Calculated properties

| formula | space group | system | observed | theory | remark | result |
|---|---|---|---|---|---|---|
| ZnGeCSe | I212121 | Li substituting for Zn, 25% Li | - | GGA-PBEsol | doubtful: the moment doesn't fit the electron count, so bands are partly filled on this k-mesh | total spin moment ms of the cell 0.878 μ_B; maximum local spin moment 0.106 μ_B |
| LiC (100) | #71 | d_slab = 9.1 Å | - | r²SCAN | - | electron affinity 2.5 eV |
| ordered Sc0.75In0.25N (010) | #12 | d_slab = 8.0 Å | - | GGA-PBEsol | - | E_vac − E_VBM 3.8 eV |
| TiGeSi | C2/c | (001) surface, 10.7 Å film | - | RPBE | - | DOS within ~0.2 eV of EF 0.620 states/eV per atom |
| β1-trinickel silicide (111) | - | d_slab = 6.0 Å | - | GGA-PBEsol | - | mean nearest-neighbour distance 2.424 angstrom; film thickness (nucleus to nucleus) 3.947 angstrom; shortest interatomic distance d_min 2.421 angstrom |
| corundum-type Ti2O3 | R-3c | - | volume 10.53 Å³/atom (diffraction) | MACE-MPA-0 (machine-learned potential) | - | cell volume per atom 11 Å^3/atom |
| In2SbI | P63mc | - | - | HSE06@PBE | - | calculated direct band gap 1.361 eV |
| BaFeO3 | #221 | - | saturation moment per atom 0.7 μB (cubic perovskite, powder, in a saturating field, magnetisation) | HSEsol | - | magnetization M 0.8 Bohr magnetons per atom |
| ordered Al0.25In0.25Ga0.5P0.75As0.25 | #6 | - | - | PET-OMat-S (machine-learned potential) | - | shear sound speed (polycrystalline) 3.095 km/s; θD^el 360.6 K |
| orthorhombic nickel monogermanide | #62 | Al at the Ge position, substitution level 1/16 | - | GGA-PBE | - | DOS within ~0.4 eV of EF 0.331 states/eV per atom |
| ordered In0.75Ga0.25Se0.75S0.25 | #156 | I at the Se position (site 1 of 3), substitution level 1/12 | - | PET-OMat-S+D3(BJ) (machine-learned potential) | - | energy of substitution 0.5 eV |
| lithium iron arsenide | #129 | neutral As vacancy defect, supercell of 24 atoms | - | GGA-PBEsol | doubtful | DOS within ~0.4 eV of EF 0.559 states/eV per atom; electron spin polarization in an energy window around EF -11.27 %; total spin moment ms of the cell 5.072 μ_B; maximum local spin moment 2.044 μ_B |
| copper chromium disulfide | #160 | neutral H interstitial defect, supercell of 28 atoms | - | r2SCAN+rVV10 | - | total spin moment ms of the cell 22 μ_B; maximum local spin moment 2.775 μ_B |
| HfZrO4 | Pc | - | - | HSE06@PBE | - | calculated band gap 6.0 eV |
| ordered Ge0.5Si0.5O2 | #65 | - | - | LAK | - | calculated direct band gap 4.074 eV |
| Sc2O2Se | #139 | I at the Se position, substitution level 1/5 | - | GGA-PBEsol | - | energy of substitution 0.9 eV |
| Si2GeC | #40 | - | - | GGA-PBE | - | calculated band gap 0.0 eV |
| ordered HfS0.5SeTe0.5 | #156 | neutral S antisite on the Hf site (next to 3 Se and 3 Te), supercell of 24 atoms | - | PBE+D3(BJ) | - | DOS within ~0.4 eV of EF 0.170 states/eV per atom |
| ditantalum pentoxide (010) | #65 | d_slab = 6.6 Å | - | GGA-PBEsol | doubtful: it includes the strain energy of another functional's geometry | surface energy σ 0.9 J m⁻² |
| rocksalt hafnium(III) nitride (001) | - | d_slab = 6.7 Å | HfN (Fm-3m): work function 3.7 eV | r²SCAN | - | WF 2.1 eV |
| xenotime yttrium(III) phosphate (110) | - | d_slab = 12.2 Å | bulk YPO4 (I41/amd): optical gap 8.55 eV (powder, 7 K, exciton peak in VUV luminescence excitation spectrum) | PBE0 | - | calculated direct band gap 7.228 eV |
| wurtzite indium mononitride (11-20) | #186 | d_slab = 7.1 Å | InN (P63mc): electron affinity 5.8 eV (approximate value) | vdW-DF-cx | - | electron affinity 4.7 eV |
| InGaBP3 (11-20) | #156 | d_slab = 7.5 Å | - | PW91 | - | E_vac − E_VBM 5.1 eV |
| GaAlO3 | R32 | neutral O vacancy (site 2 of 2), 40-atom cell, from the pure elements | - | GGA-PBE | - | formation energy 4.7 eV |